DFT results

monoclinic ZrTiSiGe in #6 by PET-OMAD-S (machine-learned potential) -> ΔEf -0.60 eV per atom
Cu5NiSn2 in Amm2, at 10 GPa by GGA-PBE -> DOS at the Fermi level 0.371 states/eV per atom
Ga5P3As2 in Imm2 by GFN1-xTB (tight binding) -> B0 64 GPa
Bh CoPt in #187 by MACE-MPA-0 (machine-learned potential) -> elastic tensor component C44 77.92 GPa, Poisson's ratio (Voigt–Reuss–Hill average) 0.321, longitudinal sound velocity vl (polycrystalline) 4.812 km/s, polycrystalline transverse sound velocity 2.470 km/s, θD^el 344.1 K
monoclinic palladium nickel germanide (PdNi₃Ge₄) in #6 by GGA-PBE -> ΔEf -0.33 eV per atom
tetragonal lithium lanthanum vanadium oxide (LiLaV₂O₇) in #119, [110] axis strained by +3%, remaining dimensions unchanged by r²SCAN -> calculated band gap 0.57 eV
rhombohedral LaLuCO in #160, uniaxial strain ∥ [0001]: +3% by r²SCAN -> volume per atom 16.8 Å3/atom
Nd2Ni3Al5Pb4 in Cmcm by GGA-PBE -> ΔEf -0.19 eV per atom
zinc-blende ZnO, +2% equibiaxial strain in (111) by GGA-PBE (remark: without LO-TO splitting) -> highest Γ-point phonon frequency 349 cm^-1; vs experimental value: unstrained ZnO (P63mc): highest zone-centre phonon = 551.7 cm⁻¹ (single crystal, 10 K, inelastic neutron scattering)
monoclinic Au₃Hg₂ intermetallic in #12 by optB88-vdW (remark: doubtful: it includes the strain energy of another functional's geometry) -> ΔEf 0.12 eV per atom
rhombohedral NaBiSeTe in #160 by GGA-PBEsol -> B0 33 GPa
trigonal HgGe₂Br₆ in #164 by HSE -> calculated band gap 2.55 eV